{"compound": "PdNiGeSi", "space_group": "Pmm2", "system": "under 4.5 GPa", "method": "DFT (PBE)", "lattice constant a [Å]": 3.280, "length of lattice vector b [Å]": 3.331, "cell parameter along the c axis [Å]": 4.970, "theoretical density [g/cc]": 8.131, "mean nearest-neighbour (NN) spacing [Å]": 2.377, "minimum first-shell distance around Pd [Å]": 2.389}
{"compound": "Ni₆MnSe₈", "space_group": "Fm3̄m", "method": "DFT-LDA", "average volume per atom [A^3/atom]": 15.3}
{"compound": "WReO₆", "space_group": "P4/mmm", "system": "P4/mmm starting geometry", "method": "DFT (PBEsol)", "N(E) within ~0.4 eV of E_F [states/eV per atom]": 0.166}
{"compound": "CuAlF₄", "space_group": "Cmmm", "method": "SevenNet-l3i5+D3(BJ) (machine-learned potential)", "average volume per atom [A^3/atom]": 11.8}
{"compound": "half-Heusler NiMnSb", "space_group": "F4̄3m", "system": "-1.2% axial strain in the [001] direction", "method": "DFT (PBE)", "average volume per atom [A^3/atom]": 17.1, "experiment": "unstrained NiMnSb (F-43m): volume 17.35 Å³/atom (diffraction)"}
{"compound": "As2Sb2SeTe5", "space_group": "Pm", "method": "DFT-LDA", "remark": "doubtful: it includes the strain energy of another functional's geometry", "E_f [eV/atom]": -0.06}
{"compound": "Sc2InGaO6", "space_group": "R32", "system": "R32 order with 0% unlike pairs", "method": "SevenNet-0 (machine-learned potential)", "E_f [eV/atom]": -2.62}
{"compound": "TaW₃", "space_group": "R3̄m", "method": "EAM (force field)", "remark": "doubtful: it relaxed to a cell whose proportions differ from the given one's by over 8%", "K_0 [GPa]": 145}
{"compound": "sodium hexafluoroantimonate(V) (NaSbF₆)", "space_group": "Fm3̄m", "method": "RPBE", "remark": "doubtful", "m_h* (harmonic average over directions) [m_0]": 5.255}
{"compound": "Y6ScAlN8", "space_group": "C2/m", "system": "+0.5% biaxial strain in the (001) plane", "method": "DFT (PBEsol)", "average volume per atom [A^3/atom]": 13.3}
{"compound": "CdZn3O4", "space_group": "Cm", "method": "PBE0@PBE", "calculated lowest direct band-gap energy E_dir [eV]": 2.679, "experiment": "CdZn3O4 (alloy, P63mc): band gap 2.46 eV (film, near-band-edge luminescence)"}
{"compound": "t-hafnium dioxide", "system": "+1% axial strain in the [001] direction", "method": "DFT (PBEsol)", "lattice constant a [Å]": 3.561, "cell parameter along the c axis [Å]": 5.196, "theoretical density [g/cc]": 10.61, "mean nearest-neighbour (NN) spacing [Å]": 2.063, "minimum first-shell distance around Hf [Å]": 2.063, "longest Hf bond length in the first coordination shell [Å]": 2.063, "experiment": "unstrained HfO2 (phase not stated): density 10.2 g/cm³"}
{"compound": "Fe₂CoMn", "space_group": "P4/mmm", "method": "DFT (PBEsol)", "remark": "doubtful", "average volume per atom [A^3/atom]": 10.3}
{"compound": "beta-disodium disulfide", "method": "PBE+D4", "average volume per atom [A^3/atom]": 21.9, "experiment": "NaS (R-3m): volume 26.23 Å³/atom (diffraction)"}
{"compound": "SbB₅N₆", "space_group": "Cm", "method": "DFT-LDA", "CBM effective mass [m_0]": 1.06}
{"compound": "In₃NPAs", "space_group": "P3m1", "method": "DFT-LDA", "c33 [GPa]": 150.0, "c44 [GPa]": 26.22, "isotropic Poisson ratio (VRH)": 0.334, "Vickers hardness (empirical model) [GPa]": 4.325, "polycrystalline longitudinal elastic wave velocity v_l [km/s]": 4.459, "aggregate shear-wave velocity V_S [km/s]": 2.229}
{"compound": "H2PbFe2As2O10", "space_group": "C2/m", "system": "-3% biaxial strain in the (100) plane, other dimensions held", "method": "DFT (PBE)", "spin polarization near the Fermi level [%]": -20.28, "maximum local spin moment [μB]": 3.713, "mean in-plane stress (negative in compression) [GPa]": -6.855}
{"compound": "Sn3As4", "space_group": "P63/m", "method": "PET-MAD-S 1.6 (machine-learned potential)", "K_0 [GPa]": 35}
{"compound": "BiVSe4", "space_group": "Cm", "system": "at 1 GPa", "method": "DFT-LDA", "N(E) within ~0.2 eV of E_F [states/eV per atom]": 0.562, "maximum local spin moment [μB]": 0.000}
{"compound": "iron trigallide (FeGa₃)", "space_group": "P4₂/mnm", "system": "cell parameters taken from OsGa₃", "method": "r²SCANh", "calculated lowest direct band-gap energy E_dir [eV]": 1.382}
{"compound": "LiGaHf₂O₆", "space_group": "P4/mmm", "method": "SevenNet-0 (machine-learned potential)", "average volume per atom [A^3/atom]": 13.3}
{"compound": "SnGeO₂", "space_group": "P2₁/m", "method": "HSE06@PBE", "calculated bandgap energy [eV]": 1.93}
{"compound": "Ge₅STe₄", "space_group": "Cm", "system": "-1.2% (001) biaxial strain", "method": "DFT (r2SCAN)", "average volume per atom [A^3/atom]": 26.3}
{"compound": "Y2PtZn", "space_group": "P4/mmm", "system": "+1% biaxial strain in the (001) plane, other dimensions held", "method": "PW91", "N(E) within ~0.2 eV of E_F [states/eV per atom]": 0.595, "average v_F [10⁵ m/s]": 4.681}
{"compound": "InBSb₂", "space_group": "P3m1", "system": "under 4.5 GPa", "method": "DFT (PBE)", "average volume per atom [A^3/atom]": 24.4}
{"compound": "Ca₆SnGeO₂", "space_group": "P4/mmm", "system": "-1.2% (001) biaxial strain", "method": "DFT (PBEsol)", "lattice constant a [Å]": 6.601, "cell parameter along the c axis [Å]": 4.748, "theoretical density [g/cc]": 3.723, "mean nearest-neighbour (NN) spacing [Å]": 2.535, "minimum first-shell distance around Ge [Å]": 3.300, "longest Ge bond length in the first coordination shell [Å]": 3.307}
{"compound": "NiAg", "space_group": "R3̄m", "method": "EAM (force field)", "remark": "without LO-TO splitting", "highest Γ-point phonon frequency [1/cm]": 225}
{"compound": "InGaS₂", "system": "two-dimensional (2D) nanosheet", "method": "DFT (PBE)", "mean nearest-neighbour (NN) spacing [Å]": 2.402, "separation of the outermost nuclei along the surface normal [Å]": 4.936, "lattice constant a [Å]": 6.521, "⟨d_NN⟩ (S site, 3-fold coordination) [Å]": 2.456}
{"compound": "Ga2S3", "space_group": "Imm2", "method": "SCAN", "average volume per atom [A^3/atom]": 21.7, "experiment": "Ga2S3 (Cc): volume 21.34 Å³/atom (294 K, diffraction)"}
{"compound": "epsilon-tantalum mononitride", "space_group": "P6̄2m", "system": "+3% (0001) biaxial strain", "method": "DFT (PBEsol)", "average volume per atom [A^3/atom]": 11.7, "experiment": "unstrained TaN (P-62m): volume 11.34 Å³/atom (diffraction)"}
{"compound": "MgGeO3", "space_group": "Cm", "method": "DFT (PBE)", "lattice constant a [Å]": 12.70, "length of lattice vector b [Å]": 3.005, "cell parameter along the c axis [Å]": 6.060, "theoretical density [g/cc]": 4.284, "mean nearest-neighbour (NN) spacing [Å]": 1.847, "β (conventional cell) [deg]": 103.7, "experiment": "MgGeO3 (ilmenite, R-3): density 4.97 g/cm³"}
{"compound": "CuAl3", "space_group": "C2/m", "method": "DFT (r2SCAN)", "lattice constant a [Å]": 9.045, "length of lattice vector b [Å]": 2.770, "cell parameter along the c axis [Å]": 4.782, "theoretical density [g/cc]": 4.085, "mean nearest-neighbour (NN) spacing [Å]": 2.658, "β (conventional cell) [deg]": 101.4}